Computed values

At the DFT-PBE level, the (100) surface of Ga2AlAs3 in I-4m2 (8.1 Å film) shows a calculated min. direct gap of 1.328 eV.
At the WC level, the (010) facet of MgFeF4 in Cmmm, orthorhombic (film thickness 10.2 Å) shows a work function Φ of 4.32 eV.
At the DFT-PBEsol level, Zn4TiSiO8 in F-43m shows a highest Gamma-point phonon wavenumber of the calculated cell of 777.8 cm-1, a ν (Hill average) of 0.355, an isotropic aggregate VP of 7.029 km s⁻¹, a polycrystalline shear wave velocity of 3.330 km s⁻¹ and a Debye temperature from elastic constants of 514.7 K.
According to DFT-PBEsol, CaBi2 in Cmcm, orthorhombic has an average volume per atom of 29.9 A^3/atom. Measurements on it find a volume of 30.82 Å³/atom (diffraction).
At the DFT-PBEsol level, PtHgIn in P4_2/mmc, tetragonal shows a ΔEf of -0.22 eV per atom.
At the DFT (LDA) level, the (001) facet of B33 ZrNi in Cmcm, orthorhombic (film thickness 10.2 Å) shows a work function Φ of 4.16 eV.
At the PET-MAD-S 1.6+D3(BJ) (machine-learned potential) level, rutile germanium(IV) oxide in P4_2/mnm, tetragonal shows an average volume per atom of 9.2 A^3/atom. Experimentally, GeO2 (P42/mnm) has a volume of 9.21 Å³/atom (diffraction).
According to PET-OMat-S+D3(BJ) (machine-learned potential), zinc blende ZnS has an average volume per atom of 19.5 A^3/atom. As measured, ZnS (F-43m) has a volume of 20.51 Å³/atom (diffraction).
According to rev-vdW-DF2, Ge2SeTe in P2_1/m, monoclinic has an average volume per atom of 25.8 A^3/atom.
At the PBE+D4 level, zinc-blende GaP in F-43m shows an average volume per atom of 20.2 A^3/atom. As measured, GaP (F-43m) has a volume of 20.24 Å³/atom (diffraction).
According to DFT-PBE, In3Cu5O4 in P2, monoclinic has a min. internuclear distance of 1.837 Å.
According to DFT-PBE, a gallium-for-tungsten substitution (site 1 of 4) in W4SSe7 in P3m1, trigonal (site fraction 1/12) (remark: doubtful) has a net spin magnetisation per cell of 0.000 Bohr magnetons and a largest on-site spin moment of 0.000 Bohr magnetons.